[r²SCAN] alpha-PbO2-type germanium(IV) oxide, Ru dopant on a Ge site (Ru_Ge), 1 in 8: lattice constant a = 4.324 Å, lattice constant b = 5.352 Å, lattice constant c = 4.838 Å, mean distance from the doped site to its 6 nearest neighbours = 1.969 Å, change in volume per atom = 2.224 %
[HSE] V3B2 (#127), (1 0 1) face, 7.9 Å film: work function = 3.84 eV
[GGA-PBEsol] rubidium hexabromotellurate(IV) (#87), (1 0 1) face, 18.6 Å film: calculated band gap = 2.03 eV; vs experiment: bulk Rb2TeBr6 (Fm-3m): optical gap 2.07 eV (powder, UV-visible absorption edge)
[r²SCAN] Ca2Pd4Ge3Si (#115), neutral Si self-interstitial (Si_i), 30-atom cell: largest shift of a host atom = 2.211 Å
[SevenNet-0 (machine-learned potential)] Cd4MgS3TeSe (#8): energy of formation = -0.71 eV/atom
[LDA] KZnAs (#187), S dopant on an As site (S_As), 1 in 12 (remark: doubtful: it includes the strain energy of another functional's geometry): substitution energy = -0.64 eV
[MACE-MPA-0 (machine-learned potential)] TaFeGe (#62), (0 1 0) face, 3.8 Å film: surface energy = 1.85 J/m2
[LDA] Cd7S4Se2Te (#160), neutral S antisite on the Se site (S_Se) (site 2 of 2), 42-atom cell, from the pure elements (remark: doubtful: it includes the strain energy of another functional's geometry): defect formation energy = -0.18 eV
[r²SCAN] W2NiP3 (#12), (1 0 0) face, 18.2 Å film: surface energy = 1.98 J/m2
[HSE] Zr4PdAg (#123), neutral Pd antisite on the Zr site (Pd_Zr) (13-fold site), 24-atom cell: density of states within about 0.4 eV of the Fermi level = 0.621 states/eV per atom
[r²SCAN] Fe6AlGe (#123), Zn dopant on a Ge site (Zn_Ge), 1 in 4: density of states within about 0.4 eV of the Fermi level = 0.451 states/eV per atom, spin polarisation near the Fermi level = -26.05 %, net spin moment of the cell = 58.4 μB, largest spin moment on one atom = 2.616 μB
[SevenNet-0 (machine-learned potential)] IrRh2CoAl4 (#166): bulk modulus = 195 GPa
[rVV10] Sr2PdCu3Sn4 (#115), neutral Pd antisite on the Sn site (Pd_Sn) (site 2 of 3), 30-atom cell, from the pure elements (remark: doubtful: it includes the strain energy of another functional's geometry): defect formation energy = -0.33 eV
[r²SCAN] NaCuZrS3 (#63), Cd dopant on a Cu site (Cd_Cu), 1 in 6: lattice constant a = 3.711 Å, lattice constant b = 13.07 Å, lattice constant c = 9.899 Å, mean distance from the doped site to its 4 nearest neighbours = 2.453 Å, change in volume per atom = 2.173 %
[PET-OMat-S (machine-learned potential)] ordered Sc2S0.5Te2.5 (#2), Se dopant on a Te site (Se_Te) (site 1 of 3), 1 in 15: substitution energy = -0.63 eV
[r2SCAN+D3(BJ)] AlSBr (#12), neutral S vacancy defect (Vac_S), 36-atom cell: mean outward shift of the defect site's first shell of neighbours = 0.056 Å, largest shift of a host atom = 1.079 Å
[PBEsol+SOC] InGaAl2N4 (#121), neutral In vacancy defect (Vac_In), 40-atom cell: net spin moment of the cell = 3 μB, largest spin moment on one atom = 0.420 μB, largest orbital moment on one atom, in size = 0.001 μB
[GGA-PBEsol] vacancy-ordered double perovskite rubidium hexabromopalladate(IV), (1 1 0) face, 7.3 Å film: ionization energy = 6.41 eV
[PET-OMat-S (machine-learned potential)] Al2PAs (P-6m2), S substituting for As, 1 in 9: substitution energy = -1.30 eV
[r2SCAN+D3(BJ)] SnGe5S4Se8, two-dimensional structure: ionization energy = 5.99 eV
[HSE] AuInBi (#156), (11-20) face, 4.7 Å film: work function = 3.97 eV
[r²SCAN] Hf3Ti2Se9Te (P3m1), neutral Se vacancy (site 1 of 9), 45-atom cell: density of states within about 0.4 eV of the Fermi level = 0.353 states/eV per atom
[HSE] CdAl4P4Se (#160), neutral Al antisite on the P site (Al_P) (site 1 of 4), 40-atom cell (remark: doubtful): net spin moment of the cell = 0.500 μB, largest spin moment on one atom = 0.051 μB
[r²SCAN] CsK2Au3Sb2 (#166), Na dopant on a Cs site (Na_Cs), 1 in 4: substitution energy = 0.79 eV